formula & symmetry & system & functional & result & experiment \\
\hline
Al8P7As & Cm, No. 8 & under biaxial strain of -1% in the (010) plane & PBEsol & a 13.21 angstrom; lattice parameter b 3.897 angstrom; c-axis length 13.27 angstrom; ρ 2.502 g/cm^3; average nearest-neighbor distance 2.307 angstrom; shortest Al–neighbor distance in the first coordination shell 2.359 angstrom & - \\
ZrIn3N4 & Pm-3m, No. 221 & - & LDA & D(E) averaged from about 0.2 eV below to about 0.2 eV above EF 0.263 states/eV per atom & - \\
AlN & F-43m & - & PET-MAD-S 1.6 (machine-learned potential) & V/N 10.4 Å³/atom & AlN (P63mc): volume = 10.43 Å³/atom (diffraction) \\
PtPdSe4 & P21/c, No. 14 & under biaxial strain of +1% in the (001) plane & rev-vdW-DF2 & V/N 22.6 Å³/atom & - \\